First-principles data

Calculations on Sr9Te2Se in C2/m with AM05 (remark: doubtful: it includes the strain energy of another functional's geometry) yield a formation energy per atom of -0.79 eV atom⁻¹. Calculations on YTlTe2 in R-3m with DFT (PBEsol) (remark: without LO-TO splitting) yield a highest-frequency Γ mode without LO–TO splitting of 176 cm^-1. Calculations on KGeO6I in P312 with DFT (PBEsol) yield a static relative permittivity of 7.4. Calculations on GaAl2NP2 in Imm2 with r2SCAN meta-GGA yield a softest optical mode frequency at q = 0 (negative if unstable) of 137.9 cm^-1, a mean κ_lat (T = 300 K) of 25.70 W/m-K and an average κ_L at 300 K (isotopically pure) of 26.16 W/m-K. Calculations on Ge5Sn3 in R3m with DFT (PBEsol) yield a mean atomic volume of 27.2 Å3/atom. With r2SCAN meta-GGA, we obtain for In2TaNbO8 in P2 a mass density of 7.226 g/cm³, a mean nearest-neighbor separation of 1.959 angstrom, a lattice parameter a of 4.850 angstrom, a b-axis lattice constant of 5.798 angstrom, a cell parameter along the c axis of 5.162 angstrom and a β (conventional cell) of 91.18 °. Calculations on RuPt3Ni2 in P3m1 (on the lattice of RuCo3Ni2) with vdW-DF-cx yield a magnetic moment per atom of 0.22 μB per atom. With PET-MAD-S 1.6+D3(BJ) (machine-learned potential), we obtain for gamma-TaNO (uniaxial strain ∥ [001]: -1.5%) a mean atomic volume of 13.3 Å3/atom. Experiment gives unstrained TaNO (C2/m) a volume of 13.51 Å³/atom (diffraction). With HSE06 hybrid DFT, we obtain for Ga3B4P7 in I-4m2 (-3% equibiaxial strain in (100)) a mean atomic volume of 14.3 Å3/atom. Calculations on SrAg2GeS4 in I222 with DFT-LDA yield a mean atomic volume of 20.9 Å3/atom. Calculations on RbNCO in R3m with HSE06+BSE yield an E_B of the lowest-lying direct exciton of 2.312 eV, an excitation energy of the lowest-lying bright excitonic state of 3.568 eV and a 589 nm refractive index with excitonic contributions included of 1.550. With DFT (PBEsol), we obtain for RbLiCd3O4 in Cm (uniaxial strain ∥ [010]: -0.5%) a mean atomic volume of 15.3 Å3/atom. With r2SCAN meta-GGA, we obtain for Al3BNP3 in Cm (external pressure of 2 GPa) a mean atomic volume of 15.4 Å3/atom. With optB88-vdW, we obtain for Zr2AlC in R3m an electronic density of states near the Fermi level (within about 0.2 eV) of 0.375 states/eV per atom and a mean Fermi velocity ⟨v_F⟩ of 4.410 10⁵ m/s. With r2SCAN meta-GGA, we obtain for Zr2ZnIn in Cmmm a formation energy per atom of -0.33 eV atom⁻¹. Calculations on CsRb3Tl2In2Te4 in Pm with DFT-LDA yield a harmonic average of the effective mass of holes over crystal directions of 0.729 m_0 and an E_mix (ref. Cs2TlInTe2 and Rb2TlInTe2, both Pm) of 0.369 meV/atom. With HSE12, we obtain for VWS2Te2 in P3m1 a magnetic moment per atom of 0.17 μB per atom. Calculations on hafnium(IV) nitride in Pnma with r2SCAN meta-GGA yield a mass density of 11.60 g/cm³, a mean nearest-neighbor separation of 2.113 angstrom, a lattice parameter a of 9.794 angstrom, a b-axis lattice constant of 3.235 angstrom, a cell parameter along the c axis of 10.69 angstrom and an average first-shell bond length around the Hf site of 2.251 angstrom. In the lab, Hf3N4 (cubic (c-Hf3N4), I-43d) shows a density of 13.06 g/cm³. With GW (G0W0@r²SCAN), we obtain for Zn3SSe2 in I-4m2 a calculated lowest direct band-gap energy E_dir of 2.844 eV. Calculations on Ca2Al3 in Fdd2 with optB86b-vdW yield a formation energy per atom of -0.30 eV atom⁻¹. With r2SCAN meta-GGA, we obtain for InAl3N4 in P3m1 (+3% uniaxial strain along [0001]) a softest optical mode frequency at q = 0 (negative if unstable) of 98.65 cm^-1, a mean κ_lat (T = 300 K) of 93.05 W/m-K, a κ_ph(300 K) perpendicular to the c axis of 117.2 W/m-K, a lattice thermal conductivity κ_L along c at 300 K of 44.84 W/m-K and an average κ_L at 300 K (isotopically pure) of 93.56 W/m-K. With PET-MAD-S 1.6 (machine-learned potential), we obtain for AgLaPtAu in R3m a Hill-averaged shear modulus G_H of 23.28 GPa, a Young's modulus E in the Hill approximation of 63.76 GPa, a second-order elastic constant C11 of 129.9 GPa, a second-order elastic constant C12 of 79.68 GPa, a second-order elastic constant C13 of 57.24 GPa and a second-order elastic constant C33 of 99.91 GPa. Calculations on Hf2ZrRuN4 in P-6m2 with TM yield a mean atomic volume of 11.3 Å3/atom. Calculations on AlN in F-43m (at 16 GPa) with MEAM (force field) yield a mean atomic volume of 9.8 Å3/atom. In experiments on AlN (P63mc) at ambient pressure, the volume is 10.43 Å³/atom (diffraction). With HSE06 hybrid DFT, we obtain for Sr4SbTe2Cl in I4/mmm (-2.4% equibiaxial strain in (100)) a calculated lowest direct band-gap energy E_dir of 1.581 eV. With DFT (PBEsol), we obtain for RbCd4P2As in P4/mmm (remark: doubtful: the gap is so narrow that the bands may be inverted) an electron effective mass m* of 0.05 m_0. Calculations on Fe4Ni5 in I4/mmm with DFT (PBEsol) yield a second-order elastic constant C13 of 185.7 GPa, a second-order elastic constant C33 of 260.6 GPa, a second-order elastic constant C44 of 112.2 GPa, a highest spin moment of any atom of 2.643 μ_B, a Poisson's ratio (Voigt–Reuss–Hill average) of 0.340 and a polycrystalline longitudinal elastic wave velocity v_l of 5.935 km s⁻¹. With DFT (PBEsol), we obtain for InGaSe2 in C2/c a Hill-averaged shear modulus G_H of 14.12 GPa, a Young's modulus E in the Hill approximation of 34.66 GPa, a Poisson's ratio (Voigt–Reuss–Hill average) of 0.228, a polycrystalline longitudinal elastic wave velocity v_l of 2.634 km s⁻¹, a v_t (polycrystal) of 1.564 km s⁻¹ and a Debye temperature from elastic constants of 177.2 K. With HSE06 hybrid DFT, we obtain for Lu2RuAgC in P4/mmm an electronic density of states near the Fermi level (within about 0.2 eV) of 0.338 states/eV per atom. Calculations on CrCo4 in I4/m with DFT-LDA (remark: doubtful) yield an electronic density of states near the Fermi level (within about 0.4 eV) of 1.553 states/eV per atom, a spin polarization around the Fermi energy of -25.53 % and a highest spin moment of any atom of 1.110 μ_B. Calculations on Zr3S3Se2Te in Cm (-0.75% equibiaxial strain in (001)) with rVV10 yield a calculated band gap of 0.00 eV. With r²SCAN+SOC, we obtain for In in I4/mmm an electronic density of states near the Fermi level (within about 0.2 eV) of 0.394 states/eV per atom, a mean Fermi velocity ⟨v_F⟩ of 16.65 10⁵ m/s, an orientationally averaged unscreened plasma frequency of 10.54 eV, an intraband plasma frequency ω_p (E ∥ ab) of 10.48 eV, an unscreened plasma frequency along c of 10.65 eV and a direction-averaged resistivity scaling figure of merit (ρ_0λ) of 7.553 10⁻¹⁶ Ω m². Experimentally, In (I4/mmm) has a plasma energy of 10.9 eV (unrestricted Drude plus two-Lorentz fit).